Computed values

When CuCoF3 (P21/c) is calculated with r2SCAN+U, the enthalpy of formation is -1.93 eV atom⁻¹.
We ran r²SCAN on V2ZnSi3 (P1) and found that its enthalpy of formation is -0.36 eV atom⁻¹.
We ran r2SCAN+rVV10 on MoAu3P2 (Cm) and found that its enthalpy of formation is -0.25 eV atom⁻¹.
We ran HSE on cadmium diarsenide (I4122) and found that its enthalpy of formation is -0.13 eV atom⁻¹. In experiments on it, the formation enthalpy is -17.5 kJ/mol (tetragonal, 298 K).
When PdAg2 (P-3m1) is calculated with r²SCAN, the enthalpy of formation is -0.06 eV atom⁻¹.
When CuZrNbO5 (P21/c) (spin polarisation off) is calculated with r2SCAN+rVV10, the enthalpy of formation is -2.76 eV atom⁻¹.
When antiperovskite Ca3BiN (Pm-3m) is calculated with r²SCAN, the enthalpy of formation is -1.22 eV atom⁻¹.
We ran r2SCAN+rVV10 on 1T-palladium disulfide (spin polarisation off) and found that its enthalpy of formation is -0.25 eV atom⁻¹. In experiments on PdS2 (Pbca), the formation enthalpy is -81 kJ/mol (298 K, thermochemical tables).